| Compound | Space group | System | Functional | Remark | Result | experimental value |
|---|---|---|---|---|---|---|
| Ca2 Ni3 Sn1 | R-3m, rhombohedral | - | MS2 | - | density of states within about 0.2 eV of the Fermi level 0.571 states/eV per atom | - |
| Al1 N1 Zr2 | R-3m, rhombohedral | - | SevenNet-0 (machine-learned potential) | - | volume 17 Å³/atom | - |
| ordered AlP0.2As0.8 | R3m, rhombohedral | - | PBEsol | - | elastic constant C13 39.54 GPa; elastic constant C33 145.7 GPa; elastic constant C44 35.88 GPa; Poisson's ratio (Hill average) 0.270; Vickers hardness (empirical estimate) 6.153 GPa; longitudinal speed of sound in a polycrystal 6.113 km/s | - |
| Ge1 N2 Zn1 | I-42d, tetragonal | - | r2SCAN | - | formation energy -0.3 eV/atom | - |
| Cl3 O1 W1 | Cmcm, orthorhombic | - | optPBE-vdW | - | volume 23 Å³/atom | - |
| Mn3 Ru1 Sn8 | P422, tetragonal | - | mBEEF | - | density of states within about 0.4 eV of the Fermi level 0.516 states/eV per atom; spin polarisation near the Fermi level -14.63 %; largest spin moment on one atom 3.708 μB | - |
| Br5 Ca2 Cd1 I1 | Cm, monoclinic | - | HSE06+D3(BJ) | - | calculated band gap 3.7 eV | - |
| Br6 K3 La1 | C2/m, monoclinic | - | r2SCAN | - | lattice constant a 14.08 Å; lattice constant b 8.353 Å; lattice constant c 8.202 Å; density 3.058 g/cm³; mean distance to the nearest neighbour 3.038 Å; β of the conventional cell 124.1 ° | - |
| W4CuAl5 | P4/mmm | - | r2SCAN | - | density 10.30 g/cm³; mean distance to the nearest neighbour 2.640 Å; lattice constant a 3.309 Å; lattice constant c 13.75 Å; mean distance from the W site to its first shell of neighbours 2.809 Å | - |
| ordered MgSe0.5Te0.5 | R-3m, rhombohedral | - | r2SCAN+D3(BJ) | - | volume 23 Å³/atom | - |
| Br1 I1 Pb1 | R-3m, rhombohedral | +2% isotropic strain within the (0001) plane | rVV10 | - | volume 40 Å³/atom | - |
| B2 N1 P1 | P3m1, trigonal | at 16 gigapascals | PBEsol | - | volume 8 Å³/atom | - |
| Ba1 Bi1 Ca1 O6 Sb1 | R3, rhombohedral | - | SOGGA11-X | - | volume 15 Å³/atom | - |
| zinc-blende Si0.5Ge0.5 | - | ε_[110] = +0.5%, uniaxial | HSEsol | - | calculated band gap 1.0 eV | Si0.5Ge0.5 (alloy, amorphous): optical gap = 1.45 eV (film, hydrogenated a-Si,Ge:H, about 50 at.% Ge, glow discharge, Tauc plot) |
| Ba1 Cs2 Se4 Zn2 | C2/m, monoclinic | - | r2SCAN | - | formation energy -1.4 eV/atom | - |
| Br5 K2 P1 | C2, monoclinic | - | optB88-vdW | doubtful: it includes the strain energy of another functional's geometry | formation energy -1.2 eV/atom | - |
| Cd1 Na1 O2 Tl1 | C2/m, monoclinic | - | PBEsol | doubtful | mean electronic relative permittivity 6.579; long-wavelength refractive index (mean over directions) 2.565 | - |
| CaSn2Pb2S5 | Imm2 | - | r2SCAN+rVV10 | doubtful: the cell and its end members may not have kept one structure | energy of mixing from CaPb4S5 and CaSn4S5 in the Immm structure 2.214 meV/atom | - |
| La1 Lu1 Sb1 Te1 | R3m, rhombohedral | - | PBEsol | without LO-TO splitting | highest zone-center phonon frequency 157 cm-1 | - |
| Al7 As5 Sb2 | R3m, rhombohedral | at 3 gigapascals | HSE06 | - | lattice constant a 4.062 Å; lattice constant c 69.75 Å; density 4.034 g/cm³; mean distance to the nearest neighbour 2.463 Å; shortest distance from Al to its first shell of neighbours 2.430 Å; longest distance from Al to its first shell of neighbours 2.620 Å | - |
| Cu3 In3 Se8 Si1 | P-4, tetragonal | - | PET-OMAD-S (machine-learned potential) | - | formation energy -0.4 eV/atom | - |
| HgMg5S4Te2 | R3 | - | PBEsol | - | elastic constant C13 33.33 GPa; elastic constant C33 64.45 GPa; elastic constant C44 13.16 GPa; Poisson's ratio (Hill average) 0.359; longitudinal speed of sound in a polycrystal 4.162 km/s; transverse speed of sound in a polycrystal 1.952 km/s | - |
| Hf2 Si2 Ta1 W1 | P-4m2, tetragonal | - | r2SCAN | doubtful: the cell and its end members may not have kept one structure | energy of mixing from HfTaSi and HfWSi in the P4/nmm structure -32.11 meV/atom | - |
| BaMg2Ag4 | I4/mmm | - | HSE06 | doubtful | density of states within about 0.2 eV of the Fermi level 0.278 states/eV per atom | - |
| Na1 P1 Te2 Zr2 | R-3m, rhombohedral | - | BLYP | - | calculated band gap 0.0 eV | - |
| SrS | R3m | - | TM | - | volume 27 Å³/atom | SrS (Fm-3m): volume = 27.26 Å³/atom (diffraction) |
| CsMg4P3 | P4/mmm | - | HSE06 | - | calculated smallest direct gap 2.188 eV | - |
| NbAs2 | C2/m | +3% biaxial strain in the (100) plane | HSE06 | - | calculated band gap 0.0 eV | unstrained NbAs2 (C2/m): band gap = 0 eV (a metal, no gap) |
| Cu1 Pt1 Zn2 | Cmmm, orthorhombic | - | HSE06 | - | lowest optical phonon at the zone centre (negative if imaginary) 70.24 cm⁻¹ | - |
| NiCu2Sn2 | P-6m2 | - | r2SCAN+rVV10 | - | density of states within about 0.2 eV of the Fermi level 0.228 states/eV per atom | - |
| ordered In0.75Ga0.25As | P-4m2, tetragonal | - | PET-OMAD-S (machine-learned potential) | - | lowest optical phonon at the zone centre (negative if imaginary) 44.35 cm⁻¹ | - |
| Al4 As2 P1 Sb1 | P-42m, tetragonal | - | PET-OMAD-S (machine-learned potential) | - | lowest optical phonon at the zone centre (negative if imaginary) 76.86 cm⁻¹; mean lattice thermal conductivity at 300 K 33.37 W/(m K); lattice thermal conductivity across the c axis at 300 K 32.80 W/(m K); lattice thermal conductivity along the c axis at 300 K 34.51 W/(m K); mean lattice thermal conductivity at 300 K with a single isotope of each element 33.91 W/(m K) | - |